DFT results

r2SCAN run on ordered SiZr0.5Ti0.5O4 in No. 35 finished: V/N = 9.6 A^3/atom
r2SCAN run on BaMgAlSn2 in I-4m2 finished: wavenumber of the lowest-lying optical phonon at the Brillouin zone centre (negative if imaginary) = 45.22 cm^-1
PBEsol run on ordered K0.5Li0.5BeSb in No. 164 finished: hole effective mass (harmonic mean over directions) = 0.281 m_e, G_H = 24.36 GPa, Young's modulus (Voigt–Reuss–Hill average) = 60.38 GPa, C11 = 110.4 GPa, C12 = 20.79 GPa
PET-OMAD-S (machine-learned potential) run on ordered CuIn0.5Ga0.5O2 in No. 12 finished: G_H = 43.61 GPa, Young's modulus (Voigt–Reuss–Hill average) = 118.8 GPa, Hill-averaged Poisson ratio = 0.362, isotropic aggregate V_P = 5.633 km s⁻¹, transverse sound velocity v_t of the polycrystalline aggregate = 2.619 km s⁻¹, elastic Debye temperature θ_D = 380.8 K
LC-ωPBE run on NiV2O6 (nickel metavanadate) in No. 12 finished: net spin moment = 0.22 μB per atom
PET-MAD-S 1.6 (machine-learned potential) run on In4Ga2As3Sb3 in No. 156 finished: ΔE_f = -0.25 eV per atom
PET-OMAD-S (machine-learned potential) run on ordered Cd0.25Hg0.75Se0.75Te0.25 in No. 8 finished: V/N = 30.1 A^3/atom
rev-vdW-DF2 run on Cs2Pt3Se4 in No. 69 finished: ΔE_f = -0.65 eV per atom
PBEsol run on SrPd2Pt2Ag in No. 44 finished: ΔE_f = -0.37 eV per atom
r²SCAN+D3(BJ) run on LuGeTe3 in P-31m finished: wavenumber of the lowest-lying optical phonon at the Brillouin zone centre (negative if imaginary) = 39.51 cm^-1
r2SCAN run on Ca2Rh3As in No. 166, -0.5% biaxial strain in the (0001) plane finished: cell length a = 5.496 Å, c = 11.97 Å, theoretical density = 7.381 g/cm^3, mean nearest-neighbour (NN) spacing = 2.677 Å, min. Rh–1NN distance = 2.549 Å, longest Rh–neighbour distance in the first coordination sphere = 3.141 Å
LDA run on ScRhZnAu in No. 47 (remark: doubtful: it includes the strain energy of another functional's geometry) finished: ΔE_f = -0.65 eV per atom
PBEsol run on Sc3GaC in No. 194 finished: B_0 = 75 GPa
GFN1-xTB (tight binding) run on columbite titanium dioxide finished: computed bandgap energy = 2.04 eV [experiment: TiO2 (Pbcn): optical gap 3.18 eV (nanostructure, roughly, taken as an indirect gap, at an unstated temperature, by EELS and diffuse reflectance, on a nanocrystalline powder)]
optB88-vdW run on TiNi4Ga in F-43m, on the lattice of ZrNi4Ga finished: density of states N(E) averaged over approximately E_F ± 0.2 eV = 0.975 states/eV per atom
HSE06 run on KCaBr3 (potassium calcium bromide) in No. 63, -2.25% biaxial strain in the (001) plane finished: V/N = 32.2 A^3/atom
HSE06 run on Cu3Ni in No. 225 finished: density of states N(E) averaged over approximately E_F ± 0.2 eV = 0.259 states/eV per atom, average band velocity magnitude at E_F = 8.578 10⁵ m/s
r2SCAN run on ZnGaAl in F-43m finished: V/N = 17.5 A^3/atom
r2SCAN run on NbGe2 (niobium digermanide) in No. 139 finished: V/N = 16.3 A^3/atom
HLE16 run on ordered Al1.5Ga0.5S1.5Se1.5 in No. 146 finished: hole effective mass (harmonic mean over directions) = 0.812 m_e
HISS run on Sn4PbS2Se3 in Imm2 finished: V/N = 27.2 A^3/atom
HSE06 run on zinc-blende CdTe in F-43m, +1% biaxial strain in the (110) plane finished: computed bandgap energy = 1.42 eV [experiment: unstrained CdTe (F-43m): band gap 1.4 eV (298 K, direct)]
LDA run on BaHgAsH in No. 129, -1% biaxial strain in the (001) plane finished: density of states N(E) averaged over approximately E_F ± 0.2 eV = 0.120 states/eV per atom, elastic strain energy = 0.814 meV/atom, half-trace of the in-plane stress tensor (compression negative) = -0.567 GPa
r2SCAN run on BaLaSi2Ge2 in P-3m1 finished: density of states N(E) averaged over approximately E_F ± 0.2 eV = 0.447 states/eV per atom, Drude ħω_p (rms average over x, y and z) = 4.538 eV, bare in-plane plasma frequency ω_p,ab = 5.179 eV, intraband plasma energy for polarisation parallel to the c axis = 2.854 eV, product of resistivity and electron mean free path, averaged over directions = 16.50 10⁻¹⁶ Ω m², ρλ perpendicular to the c-axis = 13.13 10⁻¹⁶ Ω m²